ε-nickel nitride (+2.4% (101̄0) biaxial strain) was studied in hybrid DFT (HSE06), where its density of states within about 0.2 eV of the Fermi level equals 0.357 states/eV per atom, its energy relative to the unstrained cell equals 10.28 meV/atom and its mean in-plane stress, positive in tension equals 6.861 GPa.
Within DFT (LDA), MgSbO₂F in P2₁/m is found to have a theoretical band gap of 3.38 eV.
Within PET-OMat-S (machine-learned potential), Au₃Sn₆BiSb₂ in C2/m is found to have a transverse speed of sound in a polycrystal of 1.615 km/s and an elastic Debye temperature of 179.7 K.
Within HSE12s, TaW₂MoP₄ in C2 is found to have a theoretical band gap of 0.00 eV.
Within HSE06+D3(BJ), MgTaI₄ in R3̄m is found to have an energy of formation of -0.84 eV per atom.
orthorhombic perovskite barium titanate ([010]–[001] shear strain: +1.5%) was studied in rSCAN, where its theoretical band gap equals 2.57 eV. When unstrained BaTiO3 (tetragonal, P4mm) is measured, the band gap is 3.3 eV.
Within DFT (r2SCAN), GeS2 in Fdd2 is found to have a volume of 28.0 Å³ per atom. In experiments on GeS2 (Fdd2), the volume is 24.82 Å³/atom (diffraction).
CsPbBr3 in Cmcm (+3.6% biaxial strain in the (010) plane, other dimensions held) was studied in AM05, where its theoretical smallest direct gap equals 2.818 eV.
Within DFT (PBEsol), InCu₂Ga₃O₆ in C2/m is found to have a density of states within about 0.4 eV of the Fermi level of 0.094 states/eV per atom, a shear modulus (Hill average) of 57.50 GPa, a Young's modulus (Hill average) of 152.3 GPa, a highest zone-centre vibration of the computed cell of 629.1 cm⁻¹, a Poisson's ratio (Hill average) of 0.325 and a longitudinal speed of sound in a polycrystal of 5.837 km/s.
Within PBEsol+U, SrPtO₃ in P6₃mc is found to have an elastic constant C11 of 103.0 GPa, an elastic constant C12 of 31.89 GPa, an elastic constant C13 of 29.86 GPa, an elastic constant C33 of 269.8 GPa and an elastic constant C44 of -0.93 GPa.
Within r2SCAN+D4+SOC, Te₂SbAsI₂ in Pm is found to have an energy of mixing from TeAsI and TeSbI in the P21/m structure of 6.206 meV/atom.
Sr₂PdIn₃ in Cm was studied in PET-OMat-S (machine-learned potential), where its bulk modulus equals 40 GPa.
La3RuZn2 in P4/mmm was studied in hybrid DFT (HSE06), where its lowest optical phonon at the zone centre (negative if imaginary) equals 48.99 cm⁻¹.
Within DFT (PBEsol), rock-salt ZrN in Fm-3m (+3% biaxial strain in the (111) plane, other dimensions held) is found to have a resistivity from phonons at 300 K (in the basal plane) of 15.18 μΩ cm, a resistivity from phonons at 300 K (along c) of 14.84 μΩ cm, an electron-phonon coupling constant λ of 0.791 and an electrons' mean free path at 300 K of 4.816 nm. When unstrained ZrN (Fm-3m) is measured, the electron–phonon coupling constant is 0.67. When unstrained ZrN (cubic, Fm-3m) is measured, the resistivity is 20 μΩ cm (293 K). When unstrained ZrN (fcc, Fm-3m) is measured, the resistivity is 21 μΩ cm.
Within hybrid DFT (HSE06), Zn₂Al₃GaO₈ in R3̄m (remark: doubtful: it includes the strain energy of another functional's geometry) is found to have an energy of mixing from ZnGa2O4 and ZnAl2O4 in the Fd-3m structure of 5.662 meV/atom.
Within hybrid DFT (HSE06), Ba6ZrSe5S3 in Fmm2 is found to have a theoretical smallest direct gap of 2.897 eV.
Within DFT (LDA), KNaCa2Br6 in R3 is found to have a mean electron mass of 0.34 electron masses.
Within DFT (r2SCAN), HfSi₃CGe₃ in Pmm2 is found to have a volume of 19.5 Å³ per atom.
Sn₇Ge₃Pb₂ in P3m1 was studied in hybrid DFT (HSE06), where its volume equals 33.0 Å³ per atom.
TiClI₃ in P6₃mc was studied in MACE-MPA-0+D3(BJ) (machine-learned potential) (remark: without LO-TO splitting), where its top optical phonon equals 451 cm⁻¹.
Sc₂TiNbGe₂ in P4̄m2 was studied in DFT (PBEsol), where its resistivity times mean free path, ρλ (in the basal plane) equals 13.26 10⁻¹⁶ Ω m², its resistivity times mean free path, ρλ (along c) equals 25.13 10⁻¹⁶ Ω m² and its Poisson's ratio (Hill average) equals 0.322.
Cd₃ZnS₂Te₂ in P3m1 (under 4.5 GPa pressure) was studied in PET-MAD-S 1.6 (machine-learned potential), where its volume equals 26.3 Å³ per atom.
Within DFT (r2SCAN), TiRh₅ in Cmmm (under 15 GPa pressure) (remark: without LO-TO splitting) is found to have a top optical phonon of 287 cm⁻¹.
PdAuZn in I4mm was studied in HSE12s (remark: doubtful: it relaxed to a cell whose proportions differ from the given one's by over 8%; without LO-TO splitting), where its top optical phonon equals 181 cm⁻¹.